DFT results

HgSO<sub>4</sub> (Pmn2<sub>1</sub>, #31) by PBEsol (remark: without LO-TO splitting) => top zone-centre optical mode 1110 cm-1
Sc6AlGaSi4 (C2/m), -0.8% biaxial strain in the (001) plane by r2SCAN (remark: without LO-TO splitting) => top zone-centre optical mode 398 cm-1
ordered Cs<sub>0.5</sub>Na<sub>0.5</sub>ZnP (P4mm, #99) by HSE06 (remark: without LO-TO splitting) => top zone-centre optical mode 300 cm-1
NaAg<sub>3</sub>SnSe<sub>4</sub> (P-43m, #215) by r2SCAN (remark: without LO-TO splitting) => top zone-centre optical mode 224 cm-1
Sn2Ge3C (P3m1), -1.2% biaxial strain in the (10-10) plane by r2SCAN (remark: without LO-TO splitting) => top zone-centre optical mode 610 cm-1
ZnTe (P6<sub>3</sub>mc, #186), at 2 GPa by Stillinger-Weber (force field) (remark: without LO-TO splitting) => top zone-centre optical mode 289 cm-1; vs observed: ZnTe (F-43m) at ambient pressure: highest zone-centre phonon 176.8 cm⁻¹ (inelastic neutron scattering at room temperature)
MgCd2Te3 (Cc) by PBEsol (remark: without LO-TO splitting) => top zone-centre optical mode 252 cm-1
CaC<sub>2</sub>-II by r2SCAN (remark: without LO-TO splitting) => top zone-centre optical mode 1924 cm-1; vs observed: highest zone-centre phonon 1874 cm⁻¹ (powder, Raman)
Mg<sub>4</sub>LaY (F-43m, #216), -4.5% biaxial strain in the (110) plane, other dimensions held by r2SCAN (remark: without LO-TO splitting) => top zone-centre optical mode 363 cm-1
Ba2AuP (R-3m) by PBEsol (remark: without LO-TO splitting) => top zone-centre optical mode 193 cm-1
HgGaS<sub>2</sub> (I4/mcm, #140), on the lattice of InGaS2 by PBEsol (remark: without LO-TO splitting) => top zone-centre optical mode 340 cm-1
ScAgIn<sub>2</sub> (Fm-3m, #225) by HSE03 (remark: without LO-TO splitting) => top zone-centre optical mode 186 cm-1
YCrF<sub>6</sub> (R-3, #148), -4.5% biaxial strain in the (0001) plane, other dimensions held by HSE06 (remark: without LO-TO splitting) => top zone-centre optical mode 636 cm-1
GeS<sub>2</sub> (I-42d, #122), +1.5% biaxial strain in the (001) plane by HISS (remark: without LO-TO splitting) => top zone-centre optical mode 430 cm-1
laitakarite (Bi<sub>4</sub>Se<sub>2</sub>S), at 1.5 GPa by GFN1-xTB (tight binding) (remark: without LO-TO splitting) => top zone-centre optical mode 290 cm-1
Nb<sub>2</sub>TaMo<sub>3</sub> (P4mm, #99) by HSE06 (remark: without LO-TO splitting) => top zone-centre optical mode 266 cm-1
CaHe<sub>2</sub>TiF<sub>6</sub> (Fm-3m, #225) by PET-MAD-S 1.6 (machine-learned potential) (remark: without LO-TO splitting) => top zone-centre optical mode 618 cm-1
RbRhO<sub>2</sub> (R-3m, #166) by LDA (remark: without LO-TO splitting) => top zone-centre optical mode 528 cm-1
TiHf4AlC2 (P-6m2) by HSE06 (remark: without LO-TO splitting) => top zone-centre optical mode 595 cm-1
LaYRu<sub>2</sub>Co<sub>2</sub>B<sub>4</sub> (C222, #21), +0.75% uniaxial strain along [100] by r2SCAN (remark: without LO-TO splitting) => top zone-centre optical mode 727 cm-1
NbPt<sub>3</sub> (Pm-3m, #221), on the lattice of NbCo3 by PBEsol (remark: without LO-TO splitting) => top zone-centre optical mode 348 cm-1
InAl<sub>5</sub>As<sub>4</sub>P<sub>2</sub> (P3m1, #156) by r2SCAN (remark: without LO-TO splitting) => top zone-centre optical mode 451 cm-1
α-Sb<sub>2</sub>Te<sub>3</sub> by MACE-MPA-0+D3(BJ) (machine-learned potential) (remark: without LO-TO splitting) => top zone-centre optical mode 174 cm-1; vs observed: highest zone-centre phonon 165 cm⁻¹ (rhombohedral, Raman spectroscopy)
4H-ZnS (P6<sub>3</sub>mc, #186), +1% uniaxial strain along [11-20] by PBEsol (remark: without LO-TO splitting) => top zone-centre optical mode 336 cm-1; vs observed: unstrained ZnS (F-43m): highest zone-centre phonon 276.9 cm⁻¹ (inelastic neutron scattering at room temperature)
SrTl (Pm-3m, #221), on the lattice of SrCd by PET-OMAD-S (machine-learned potential) (remark: without LO-TO splitting) => top zone-centre optical mode 98 cm-1
InGa<sub>2</sub>Te<sub>2</sub> (R3m, #160) by HSE06 (remark: without LO-TO splitting) => top zone-centre optical mode 150 cm-1
ordered PbSi<sub>1.5</sub>Ge<sub>0.5</sub>C<sub>2</sub> (I-4m2, #119) by PBEsol (remark: without LO-TO splitting) => top zone-centre optical mode 652 cm-1
Co<sub>5</sub>Al<sub>4</sub>Pb (P4/mmm, #123) by MACE-MPA-0 (machine-learned potential) (remark: without LO-TO splitting) => top zone-centre optical mode 349 cm-1
Ga<sub>4</sub>AlAs<sub>2</sub>Bi<sub>3</sub> (Imm2, #44) by PBEsol (remark: without LO-TO splitting) => top zone-centre optical mode 321 cm-1
Sr<sub>2</sub>Sb<sub>2</sub>O<sub>2</sub>S<sub>3</sub> (C2/m, #12), +2.4% biaxial strain in the (001) plane by r2SCAN (remark: without LO-TO splitting) => top zone-centre optical mode 642 cm-1
Ti3AuN (Pm-3m), +3% equibiaxial strain in (001) by HSE06 (remark: without LO-TO splitting) => top zone-centre optical mode 713 cm-1
Ag<sub>2</sub>ZnSnS<sub>4</sub> (I-42m, #121), +1% biaxial strain in the (110) plane by LDA (remark: without LO-TO splitting) => top zone-centre optical mode 329 cm-1